Computed values

| compound | space group | system | method | remark | result | measured |
|---|---|---|---|---|---|---|
| (11-20)-oriented Sr<sub>4</sub>RuO<sub>6</sub> surface | R-3c, No. 167 | - | r2SCAN meta-GGA | on (11−20), C next to Sr, H to O | energy of CH4's fragments side by side in r2SCAN 0.60 eV | - |
| Bi2MnScO6 | C2/c | - | r2SCAN meta-GGA | - | energy of formation -2.1 eV per atom | - |
| scheelite-type BaMoO<sub>4</sub> | I4<sub>1</sub>/a, No. 88 | - | r²SCANh | - | volume 17 Å³ per atom | volume 16.67 Å³/atom (298 K, diffraction) |
| (11-21)-oriented SrPd<sub>3</sub>Cu<sub>2</sub> surface | P6/mmm, No. 191 | - | r²SCAN+rVV10 | - | work function 4.1 eV | - |
| Mn<sub>4</sub>Ni<sub>8</sub>Ga<sub>3</sub>Ge | R-3m, No. 166 | - | r2SCAN meta-GGA | - | energy of formation -0.4 eV per atom | - |
| (130)-oriented Hf<sub>4</sub>NiN<sub>2</sub> surface | Cmcm, No. 63 | - | RPBE | - | adsorption energy of H by RPBE -1.004 eV | - |
| La<sub>2</sub>ZnPdO<sub>6</sub> | P2<sub>1</sub>/c, No. 14 | - | HSE06 hybrid DFT | - | energy of formation -2.2 eV per atom | - |
| Mn | Im-3m | - | r2SCAN meta-GGA | - | mean energy of a set of vacancies 1.34 eV | - |
| clinobarylite (BaBe<sub>2</sub>Si<sub>2</sub>O<sub>7</sub>) | - | - | r2SCAN meta-GGA | - | shear modulus 70 GPa; Young's modulus 168 GPa | - |
| Cd2V2O7 | C2/m | - | HSE06 hybrid DFT | - | calculated least direct gap 4.20 eV; calculated band gap with spin-orbit coupling 3.95 eV | - |
| Y<sub>24</sub>Cu<sub>7</sub>CrO<sub>48</sub> | P-1, No. 2 | - | r²SCAN+U | - | shear modulus 68 GPa; Young's modulus 177 GPa | - |
| Ti6GaGe | P-6m2 | (0001) surface | r2SCAN meta-GGA | - | surface energy 2.0 J/m² | - |
| Pb<sub>2</sub>GeTe<sub>2</sub>Se<sub>2</sub> | P2<sub>1</sub>/m, No. 11 | - | r²SCAN+rVV10 | - | net moment 0.0 μB per atom | - |
| Ag₂HgSnTe₃S | Cm | - | r²SCAN+rVV10 | - | density 6.44 g/cm³; energy above competing phases 46 meV/atom; cohesive energy 2.81 eV/atom | - |
| Hg<sub>2</sub>Cd<sub>2</sub>ZnSe<sub>5</sub> | I-4m2, No. 119 | - | HSEsol | - | calculated band gap 0.7 eV | - |
| ZrV<sub>2</sub>N | P4/nmm, No. 129 | - | r2SCAN meta-GGA | - | largest atomic moment 1.30 μB; magnetisation 0.00 T; size of the spin polarisation at Fermi level 0.00 % | - |
| SrTeO<sub>4</sub> | Pbcn, No. 60 | - | r²SCAN+rVV10 | - | density 5.08 g/cm³; energy above competing phases -91 meV/atom; cohesive energy 4.65 eV/atom | - |
| Mo3N2 | Immm | - | r2SCAN meta-GGA | - | energy of formation -0.4 eV per atom | - |
| Er2Os | Pnma | - | r2SCAN meta-GGA | +1.58 eV and +2.50 eV on other faces | adsorption energy of H less that of CO by r2SCAN 2.00 eV | - |
| Y16C7PS8 | P-1 | - | HSE06 hybrid DFT | - | volume 19 Å³ per atom | - |
| Ag5SiO4 | Pnnm | - | r²SCANh | - | volume 14 Å³ per atom | - |
| NiBe8Si7As12P4 | P1 | - | r2SCAN meta-GGA | the magnetic order is undecided | largest atomic moment 0.78 μB; magnetisation 0.03 T; size of the spin polarisation at Fermi level 48 %; lead of parallel spins over the best other order -16 meV per magnetic atom | - |
| ZnTiF<sub>6</sub> | R-3, No. 148 | - | HSE06 hybrid DFT | - | calculated least direct gap 6.58 eV | - |
| ZrNb2B4 | Immm | - | r2SCAN meta-GGA | - | bulk modulus 262 GPa | - |
| YSbS3 | P21/c | - | r²SCAN+rVV10 | - | net moment 0.0 μB per atom | - |
| CrPt<sub>8</sub> | I4/mmm, No. 139 | - | r2SCAN meta-GGA | - | volume 15 Å³ per atom | - |
| HgBiAs | Pmn2<sub>1</sub>, No. 31 | - | r²SCAN+rVV10 | - | energy of formation 0.0 eV per atom | - |
| BaSb<sub>2</sub>Se<sub>4</sub> | P2<sub>1</sub>/c, No. 14 | - | r²SCAN+rVV10 | - | bulk modulus 31 GPa | - |
| Ho4SnSe3 | I4/mmm | - | r²SCAN+rVV10 | - | energy of formation -1.8 eV per atom | - |
| Ba<sub>16</sub>Zr<sub>3</sub>Ti<sub>12</sub>IrO<sub>48</sub> | R3m, No. 160 | - | r2SCAN meta-GGA | - | density 6.23 g/cm³; energy above competing phases 3 meV/atom; cohesive energy 6.46 eV/atom | - |
| Sb<sub>4</sub>Te<sub>3</sub>Se<sub>3</sub> | Cm, No. 8 | - | r²SCAN+D4 | - | density 6.06 g/cm³; energy above competing phases 4 meV/atom | - |
| NaB<sub>3</sub>H<sub>8</sub> | Pmmn, No. 59 | - | HSE06 hybrid DFT | - | calculated least direct gap 6.22 eV | - |